When the (010) surface of Ge2Sb2Te5 (space group Cm) (12.2 Å film) is calculated with r2SCAN+rVV10 (remark: doubtful: it includes the strain energy of another functional's geometry), the surface energy is 0.3 J/m2.
We ran DFT (LDA) on ordered Ga1.5Al0.5NAs (space group Cmm2) and found that its E_form is -0.4 eV per atom.
When antimony replacing germanium (next to 1 Ge and 3 Sn) in ordered Sn0.25Si0.25Ge0.5 (space group P3m1) (1 in 18) is calculated with DFT (PBE), the electronic density of states near the Fermi level (within about 0.4 eV) is 0.171 states/eV per atom.
When the B4Fe2Mo(001) surface (space group Immm) (12.5 Å film) is calculated with DFT (r2SCAN) (remark: doubtful: it includes the strain energy of another functional's geometry), the surface energy is 2.1 J/m2.
We ran r2SCAN+D3(BJ) on a neutral C vacancy (next to 3 Ge and 1 Si) in GeSi2C3 (space group P3m1) (24-atom cell, from the pure elements) (remark: doubtful: it includes the strain energy of another functional's geometry) and found that its E_form is 3.1 eV.
When bromine replacing selenium (site 3 of 3) in ordered SnS1.25Se0.75 (space group P3m1) (11.1% Br) is calculated with PBE+D3(BJ), the theoretical width of the largest electronic gap close to EF is 0.453 eV and the theoretical highest occupied to lowest unoccupied eigenvalue gap is 0.000 eV. In experiments on undoped SnS1.25Se0.75 (alloy, P-3m1), the optical gap is 1.71 eV (300 K, piezoreflectance).
We ran DFT (r2SCAN) on cubic ZnIn2S4 (space group Fd-3m) and found that its E_form is -0.8 eV per atom.
When O5Ta2 (space group Pbam) is calculated with DFT (PBE), the volume per atom is 18 Å^3/atom. As measured, O5Ta2 (Pmmm) has a volume of 12.73 Å³/atom (diffraction).
When a neutral germanium interstitial in CGeSi2 (space group Pmm2) (32-atom cell) is calculated with DFT (PBEsol), the largest atomic shift in the host crystal is 2.845 Å.
We ran r2SCAN+D3(BJ) on the (11-20) surface of wurtzite AlAs (space group P63mc) (8.0 Å film) and found that its CBM depth below vacuum is 3.8 eV. In the lab, AlAs (F-43m) shows an electron affinity of 3.5 eV (approximate value).
When antimony replacing tin in Cd3SnTe4 (space group P4/mmm) (1 in 4) is calculated with DFT (r2SCAN) (remark: doubtful: the cell's symmetry or starting geometry may have kept it from a lower structure), the average of the 6 shortest interatomic distances from the doping site is 3.070 Å.
We ran DFT (PBEsol) on a 2D sheet of Bi2S3 and found that its CBM depth below vacuum is 5.4 eV.
When a neutral sulfur monovacancy in a sheet of Ga6S2SeTe3 (36-atom cell) is calculated with PW91 (remark: doubtful), the valence band maximum below the vacuum level is 5.3 eV.
We ran DFT (PBE) on the (110) surface of cubic K2SiF6 (space group Fm-3m) (5.7 Å film) (remark: doubtful: it includes the strain energy of another functional's geometry) and found that its surface energy is 0.2 J/m2.
When Li2VAlO4 (space group Pmmn) is calculated with DFT (PBE), the maximum spin magnetic moment on a single atom is 2.027 μB.
We ran DFT (PBEsol) on the (100) surface of In5P4As (space group Imm2) (4.2 Å film) and found that its theoretical VBM–CBM gap is 1.8 eV.
We ran MACE-MPA-0 (machine-learned potential) on TiNbN2 (space group P-6m2) and found that its lowest optical-branch frequency at the BZ center (negative for an imaginary mode) is 203.6 1/cm.
We ran BLYP on the In2O3(010) surface (space group Pbcn) (11.0 Å film) and found that its valence band maximum below the vacuum level is 6.1 eV. Experimentally, In2O3 (Ia-3) has an ionisation energy of 8.15 eV.
We ran DFT (PBEsol) on nickel replacing copper in Co5Cu (space group P-62m) (25% Ni) and found that its electronic density of states near the Fermi level (within about 0.4 eV) is 0.903 states/eV per atom, its spin polarisation near the Fermi level is -55.65 %, its net μ_spin per cell is 32.1 μB and its maximum spin magnetic moment on a single atom is 1.587 μB.
When the inverse Heusler Mn2RuSi(110) surface (space group F-43m) (4.1 Å film) is calculated with DFT (PBEsol), the net spin moment is 2.0 Bohr magnetons per atom.
When a 2D sheet of ordered Hf0.5Ti0.5Se2 (space group C2/m) (3 layers) is calculated with PBE+D3(BJ), the work function is 5.3 eV.
We ran DFT (r2SCAN) on β-Ge3N4 and found that its volume per atom is 12 Å^3/atom.
When the B2CLaNi2(100) surface (space group I4/mmm) (5.6 Å film) is calculated with DFT (PBEsol), the mean nearest-neighbour distance is 1.847 Å, the z_max − z_min of the slab's atomic positions is 3.955 Å and the shortest interatomic contact is 1.462 Å.
When the ordered Si2.5Ge1.5C(100) surface (space group Imm2) (7.0 Å film) is calculated with DFT (LDA), the work function is 4.7 eV.
We ran DFT (PBE) on S2Sn (space group Fd-3m) and found that its volume per atom is 24 Å^3/atom.
When a neutral arsenic-on-indium antisite in ordered Al0.25In0.75Sb0.25As0.75 (space group R3m) (32-atom cell) is calculated with DFT (PBEsol), the average outward breathing displacement of the defect's nearest neighbours is -0.034 Å and the largest atomic shift in the host crystal is 0.188 Å.
When a neutral phosphorus monovacancy in AlO4P (space group I-4) (under -1% of biaxial strain in the (001) plane, 48-atom cell) is calculated with DFT (r2SCAN), the theoretical width of the largest electronic gap close to EF is 3.081 eV and the theoretical highest occupied to lowest unoccupied eigenvalue gap is 1.800 eV. Experimentally, undoped AlO4P (phase not stated) has an optical gap of 8.1 eV.
When Co2CuNi (space group I4/mmm) is calculated with EAM (force field), the Hill shear modulus is 68.57 GPa, the polycrystalline Young's modulus (Hill) is 181.1 GPa, the elastic tensor component C11 is 217.4 GPa, the elastic tensor component C12 is 146.0 GPa, the elastic tensor component C13 is 143.4 GPa and the elastic tensor component C33 is 213.8 GPa.
When ordered LiTa0.5Nb0.5O3 (space group C2/m) is calculated with DFT (PBE), the theoretical VBM–CBM gap is 3.7 eV.
We ran DFT (PBEsol) on antimony replacing lead (next to 13 Li and 1 Pb) in Li7Pb2 (space group Cmmm) (1 in 8) and found that its electronic density of states near the Fermi level (within about 0.4 eV) is 0.221 states/eV per atom.
When the CMoW(11-20) surface (space group R3m) (7.5 Å film) is calculated with DFT (PBE), the electronic density of states near the Fermi level (within about 0.2 eV) is 0.737 states/eV per atom.
We ran PBE+D3(BJ) on a 2D sheet of MoSe4Ta (space group Pmmn) (1 layer) and found that its mean nearest-neighbour distance is 2.558 Å, its thickness excluding van der Waals radii is 3.364 Å, its lattice constant a is 3.367 Å and its cell length b is 5.842 Å.